First-principles data

According to r2SCAN+D3(BJ), C18H18Cl2N2O2 (P-1) (-3% biaxial strain in the (010) plane) has a hole effective mass (harmonic mean over directions) of 3.038 m₀, a strain energy Es of 1.222 meV/atom and a mean in-plane stress σ∥ (positive = tensile) of -0.715 GPa.
At the DFT-HSE06 level, In4AlAs4Sb (Imm2) shows a calculated minimum direct energy gap of 0.584 eV.
According to r2SCAN+D3(BJ)-ATM, TaSn2 (P6422) has a calculated VBM–CBM gap of 0.0 eV.
According to SevenNet-l3i5 (machine-learned potential), Ga4AlBP4Sb2 (Cm) has a Debye temperature ΘD from the average sound velocity of 320.4 K.
At the DFT-HSE06 level, KTaO3 (Cmmm) shows a density of 6.645 g cm⁻³, an average nearest-neighbor distance of 2.131 Å, a unit-cell parameter a of 5.854 Å, a unit-cell parameter b of 11.62 Å, a lattice constant c of 3.939 Å and a closest interatomic contact involving tantalum of 1.972 Å. In the lab, KTaO3 (cubic perovskite, Pm-3m) shows a density of 7.022 g/cm³ (calculated from crystal structure).
According to PET-MAD-S 1.6 (machine-learned potential), Pb2GeHgTe4 (Cmmm) has a mean atomic volume of 32 Å3/atom.
According to PET-OMat-S (machine-learned potential), Mg4RuZn3 (P4/mmm) has a lowest optical-branch frequency at the BZ center (negative for an imaginary mode) of 71.68 cm⁻¹.
According to vdW-DF2, Hf5Te4 (I4/m) has a heat of formation of -0.4 eV atom⁻¹.
At the DFT-r2SCAN level, Sr2HfTiSe6 (P4mm) shows a mean atomic volume of 27 Å3/atom.
According to DFT (LDA), RbAlBiH (P3m1) has a heat of formation of -0.3 eV atom⁻¹.
At the vdW-DF2 level, A15 Nb3Si (Pm-3n) (+2.4% biaxial strain in the (111) plane, other dimensions held) shows an average DOS within approximately ±0.2 eV of the Fermi level of 1.418 states/eV per atom.
According to v2-sregTM, Ge2Sn2STe3 (P4mm) has a calculated minimum direct energy gap of 0.389 eV.
At the PET-OMat-S (machine-learned potential) level, Sc6ZnS2 (P-62c) shows a mean atomic volume of 19 Å3/atom.
At the AM05 level, La2W (I4/mmm) shows an average DOS within approximately ±0.2 eV of the Fermi level of 1.280 states/eV per atom and a ⟨vF⟩ of 3.283 10⁵ m/s.
At the ωB97X level, tetragonal LaVO4 (I41/amd) (+2% uniaxial strain along [100]) shows a calculated VBM–CBM gap of 9.5 eV. Measurements on unstrained LaVO4 (monoclinic monazite, P21/c) find a band gap of 3.5 eV (powder).
At the DFT-r2SCAN level, Co6NiTa2V2 (P3m1) shows a mean atomic volume of 12 Å3/atom.